compound  symmetry  system  method  remark  result  lab value
Sn2BiScSe2S3  Cm  +2.4% biaxial strain in the (001) plane  HSE06  -  a-axis lattice constant 13.25 angstrom; unit cell dimension b 5.859 angstrom; length of lattice vector c 9.425 angstrom; volumetric mass density 4.890 g/cc; average nearest-neighbor distance 2.607 angstrom; smallest first-neighbour distance of scandium 2.510 angstrom  -
triclinic C₂₂H₁₂S₄  P-1, #2  at 3 GPa  HSE06+D3  -  volume 9.6 Å^3/atom  C22H12S4 (P-1) at ambient pressure: volume = 10.92 Å³/atom (93 K, diffraction)
tetragonal ordered HfIrCoIn₀.₅Ga₀.₅  P-4m2, #115  +2% (001) biaxial strain  r²SCAN  -  volume 15.9 Å^3/atom  -
tetragonal C₂Hf₄N₃V  I4mm, #107  -  PBEsol  -  volume 11.2 Å^3/atom  -
orthorhombic TeZr₂  Cmcm, #63  +1.5% (010) biaxial strain  r²SCAN  -  volume 22.8 Å^3/atom  -
C2H5N3O3  Cc  at 3 GPa  LDA  -  average electron effective mass 2.15 m0  -
MoCo2CuAl4  R-3m  -  MACE-MPA-0 (machine-learned potential)  -  formation enthalpy -0.30 eV/atom  -
KRb3Li4Te4  I4mm  -1.5% biaxial strain in the (001) plane  r²SCAN  -  theoretical minimum direct energy gap 2.925 eV  -
triclinic Au₂BaS₃SeSi  P1, #1  -  r²SCAN  -  median optical transition energy E_med 5.783 eV  -
tetragonal AlCu₄Mg₃  I4/mmm, #139  -  r²SCAN  -  volumetric mass density 5.071 g/cc; average nearest-neighbor distance 2.626 angstrom; a-axis lattice constant 4.347 angstrom; length of lattice vector c 12.27 angstrom; average of the 14 shortest interatomic distances from the Cu site 2.838 angstrom  -
ZrPtAl  P-62m  -3% uniaxial strain along [1-100]  PBEsol  -  energy difference ΔE with respect to the unstrained lattice 5.107 meV per atom; uniaxial normal stress (compression negative) -2.764 GPa  -
tetragonal CdGaMn₂  P4/mmm, #123  -  SevenNet-l3i5 (machine-learned potential)  -  elastic stiffness coefficient c44 46.64 GPa; VRH Poisson's ratio 0.322; polycrystalline longitudinal sound velocity 3.969 km/s; transverse acoustic velocity vT in polycrystalline form 2.034 km/s; θD from the mean sound velocity 272.2 K  -
tetragonal PuRh₂Si₂  I4/mmm, #139  +2% (100) biaxial strain  PBEsol  not the ground state  total magnetic moment per atom 1.07 μ_B/atom  -
tetragonal CoY₃Zn₂  P4/mmm, #123  at 1 GPa  PBEsol  -  volume 20.2 Å^3/atom  -
monoclinic Br₆C₂Zn  P2₁/c, #14  at 2 GPa  MACE-MPA-0+D3(BJ) (machine-learned potential)  -  volume 27.2 Å^3/atom  -
orthorhombic BaO₃Zn₂  Immm, #71  -  DSH  -  theoretical minimum direct energy gap 4.803 eV  -
rhombohedral CuGePSe  R3m, #160  +0.75% (10-10) biaxial strain  PBEsol  -  average DOS within approximately ±0.2 eV of the Fermi level 0.185 states/eV per atom; mean Fermi velocity ⟨vF⟩ 4.094 10⁵ m/s; energy difference ΔE with respect to the unstrained lattice 0.816 meV per atom; mean in-plane stress (negative in compression) 0.887 GPa  -
cubic CoCuRhTa  F-43m, #216  -  r²SCAN  -  volume 13.2 Å^3/atom  -
monoclinic Ga₃Ru₇  C2/m, #12  -  MACE-MPA-0 (machine-learned potential)  -  volume 14.1 Å^3/atom  -
gamma-magnesium hydride  Pbcn, #60  -1.6% [010] uniaxial strain  vdW-DF-cx  -  average electron effective mass 0.52 m0  -
tetragonal MnPt₄Zn  P4/mmm, #123  -  HSE06  not the ground state  formation enthalpy -0.54 eV/atom  -
SiCl2F3I  Cmce  -  r²SCAN+D3(BJ)  -  average electron effective mass 1.75 m0  -
rhombohedral Cd₆HgSe₇  R3m, #160  -  PET-OMAD-S+D3(BJ) (machine-learned potential)  -  elastic stiffness coefficient c44 11.37 GPa; VRH Poisson's ratio 0.391; polycrystalline longitudinal sound velocity 3.454 km/s; transverse acoustic velocity vT in polycrystalline form 1.462 km/s; θD from the mean sound velocity 163.4 K  -
monoclinic ordered La₂PtPdAs₁.₅P₀.₅  Cm, #8  ordered Cm structure  PBEsol  -  volumetric mass density 9.130 g/cc; average nearest-neighbor distance 2.679 angstrom; a-axis lattice constant 14.93 angstrom; unit cell dimension b 8.626 angstrom; length of lattice vector c 10.93 angstrom; angle β between the conventional lattice vectors a and c 133.0 deg  -